First-principles data

Calculations on CaLaIr4As4 [P4/mmm] (+3% biaxial strain parallel to (001)) with DFT-PBEsol yield an atomic volume of 19.1 Å3/atom.

Calculations on MgSiO3 [P21/c] (+3% biaxial strain parallel to (100)) with MACE-MPA-0 (machine-learned potential) yield a ΔE vs. the undeformed cell of 6.205 meV per atom and an average of the two in-plane principal stresses (tension taken as positive) of 3.415 GPa.

With DFT (LDA), we obtain for Sr3Zn4Si2 [C2/m] (+2.25% biaxial strain parallel to (001)) a near-Fermi-level density of states (DOS, window half-width ≈ 0.2 eV) of 0.415 states/eV per atom, a ΔE vs. the undeformed cell of 8.595 meV per atom and an average of the two in-plane principal stresses (tension taken as positive) of 2.576 GPa.

With DFT-r2SCAN, we obtain for LuAlB2O6 [R-3] (+2.4% biaxial strain parallel to (0001)) a median optical transition energy of 12.03 eV, a ΔE vs. the undeformed cell of 13.73 meV per atom and an average of the two in-plane principal stresses (tension taken as positive) of 9.997 GPa.

With MACE-MPA-0 (machine-learned potential), we obtain for Hf2VRu [P4/mmm] (at the lattice parameters of Hf2TaRu) a compression modulus of 105 GPa.

Calculations on MoAlOF2 [P4/mmm] (at the lattice parameters of MoInOF2) with DFT-r2SCAN yield a mean NN distance of 2.221 Å and a mean bond length between the Al site and its 12 nearest neighbours of 2.967 Å.

Calculations on TaW3Se8 [P-6m2] (+1.6% biaxial strain parallel to (0001)) with GFN1-xTB (tight binding) yield a near-Fermi-level density of states (DOS, window half-width ≈ 0.4 eV) of 0.296 states/eV per atom, a ΔE vs. the undeformed cell of 5.342 meV per atom and an average of the two in-plane principal stresses (tension taken as positive) of 2.876 GPa.

With MACE-MPA-0 (machine-learned potential), we obtain for Hf4N5 [C2/m] a formation energy from the elements of -1.82 eV per atom.

With DFT (LDA), we obtain for W3VS2Se4Te2 [P3m1] a calculated electronic band gap of 0.00 eV.

Calculations on C4H6N2Se2Ge [Pmmn] with r2SCAN+D3(BJ) (remark: doubtful) yield a directionally averaged hole effective mass (harmonic mean) of 1.550 m₀.

With HSE03, we obtain for Cr2NiZn [P4/mmm] a near-Fermi-level density of states (DOS, window half-width ≈ 0.4 eV) of 0.474 states/eV per atom and a largest on-site spin moment of 3.207 μ_B.

With MS2, we obtain for V6CrFe [Cmmm] (at p = 5 GPa) a near-Fermi-level density of states (DOS, window half-width ≈ 0.2 eV) of 1.099 states/eV per atom.

With PBEsol+U+SOC, we obtain for NiO [I4/mmm] (spins up-up-down) a total magnetic moment per atom of 0.33 μB per atom.

With DFT (LDA), we obtain for C3HClTe3 [P21/c] (at p = 6 GPa) a directionally averaged hole effective mass (harmonic mean) of 0.883 m₀.

Calculations on Co2AgAl3 [P3m1] (at the lattice parameters of Co2CuAl3) with DFT-PBEsol yield a total magnetic moment per atom of 0.49 μB per atom.

Calculations on CdI2-type NiO2 with HSE06+D3(BJ) yield a calculated electronic band gap of 2.35 eV.

With DD-RSH-CAM, we obtain for RbTaP2O8 [C2/m] (under uniaxial strain of +0.5% in the [001] direction) a calculated electronic band gap of 7.32 eV.

Calculations on Ga4Al2PSb5 [P3m1] with SevenNet-0 (machine-learned potential) yield a formation energy from the elements of -0.19 eV per atom.

Calculations on P [P2/m] with rVV10 yield an atomic volume of 20.9 Å3/atom. When P (Cmce) is measured, the volume is 19.03 Å³/atom (293 K, diffraction).

Calculations on Sr4CoAg3 [R-3m] with optB86b-vdW (remark: not the ground state) yield a total magnetic moment per atom of 0.08 μB per atom.

Calculations on C4H6N4O3S2 [P-1] (at 1 GPa) with HSE06+D3 yield a lattice parameter a of 5.182 Å, a lattice constant b of 8.755 Å, a lattice constant c of 9.112 Å, a crystal density of 1.918 g/cc, a mean NN distance of 1.219 Å and a shortest H–neighbor distance in the first coordination shell of 1.020 Å. When C4H6N4O3S2 (P-1) is measured, a = 5.318, b = 9.065, c = 9.43 Å (single crystal, single-crystal X-ray diffraction, on the paper's own axes).

Calculations on ordered LaCo2Mg0.5Zn0.5 [Amm2] with DFT-HSE06 yield a near-Fermi-level density of states (DOS, window half-width ≈ 0.2 eV) of 0.497 states/eV per atom, a spin polarisation in the vicinity of the Fermi level of 20.14 % and a largest on-site spin moment of 2.102 μ_B.

With DFT-r2SCAN, we obtain for HfZr2VN4 [Cm] a formation energy from the elements of -1.76 eV per atom.

With MS1, we obtain for hexagonal MoP (+2% biaxial strain parallel to (11-20)) an atomic volume of 14.7 Å3/atom. When unstrained MoP (P-6m2) is measured, the volume is 14.35 Å³/atom (diffraction).

Calculations on Ga3Al3Sb2PAs3 [Cm] (+3% [100] uniaxial strain, lateral dimensions fixed) with GW (G₀W₀@r2SCAN) yield a calculated minimum vertical band gap of 1.744 eV.

With AM05, we obtain for chalcopyrite CdSiAs2 [I-42d] an atomic volume of 23.9 Å3/atom.

With MACE-MPA-0 (machine-learned potential), we obtain for In4BP5 [I-4m2] (remark: without LO-TO splitting) a highest phonon wavenumber at q = 0 (without LO–TO splitting) of 435 cm-1.

Calculations on Ni3Ag6In2 [C2/m] with MACE-MPA-0 (machine-learned potential) yield a compression modulus of 96 GPa.

With DFT-r2SCAN, we obtain for LaTi2BiO6 [I4mm] an atomic volume of 15.7 Å3/atom.

With SevenNet-0 (machine-learned potential), we obtain for ScRu2GeSi [I4mm] a formation energy from the elements of -0.73 eV per atom.

Calculations on Ti2VAu [P42/mmc] with DFT-r2SCAN yield a near-Fermi-level density of states (DOS, window half-width ≈ 0.2 eV) of 0.767 states/eV per atom.

With DFT-r2SCAN, we obtain for In4Sn3 [R-3m] a near-Fermi-level density of states (DOS, window half-width ≈ 0.2 eV) of 0.516 states/eV per atom.